Simulation summary

| formula | space group | system | theory | volume per atom [Å^3/atom] | observed |
|---|---|---|---|---|---|
| CrHf2N3 | #164 | ε_biax = +3% in the (0001) plane | PET-OMat-S (machine-learned potential) | 11.0 | - |
| ReMoO6 | Cmmm | -1.5% biaxial strain in the (100) plane | PET-MAD-S 1.6 (machine-learned potential) | 14.3 | - |
| HgCs2F4 | #139 | - | PBEsol | 22.1 | - |
| InScN2 | #156 | ε_biax = -0.75% in the (0001) plane | r2SCAN | 14.8 | - |
| AlGa2In3As6 | #8 | - | PET-OMAD-S (machine-learned potential) | 25.4 | - |
| Mo4Ta3Ti | #35 | - | EAM (force field) | 16.6 | - |
| Sn2YKO6 | #38 | - | LDA | 12.7 | - |
| cubic Laves phase Ni2Zr | - | at 1.5 gigapascals | PBEsol | 13.4 | Ni2Zr (Fd-3m) at ambient pressure: volume = 13.78 Å³/atom (diffraction) |
| AgMo7 | #12 | ε_biax = +2% in the (001) plane | EAM (force field) | 16.4 | - |
| tetragonal perovskite lead(II) titanate | - | ε_biax = -1.2% in the (100) plane | PET-OMat-S (machine-learned potential) | 13.8 | unstrained PbTiO3 (P4mm): volume = 12.68 Å³/atom (298 K, diffraction) |
| cubic perovskite IrSrO3 | - | - | vdW-DF-C09 | 12.3 | - |
| BaY2Zr | P-6m2 | +0.5% uniaxial strain along [1-100] | PET-MAD-S 1.6 (machine-learned potential) | 34.1 | - |
| ditantalum pentoxide | #139 | - | BLYP | 19.5 | Ta2O5 (Pmmm): volume = 12.73 Å³/atom (diffraction) |
| Ni2InSb | P21 | at 9 GPa | MACE-MPA-0 (machine-learned potential) | 15.5 | - |
| Sn3TiS4Se4 | P-3m1 | - | vdW-DF | 26.8 | - |
| Cs2PdI2F4 | C2/m | +1.2% biaxial strain in the (010) plane | PBE | 32.5 | - |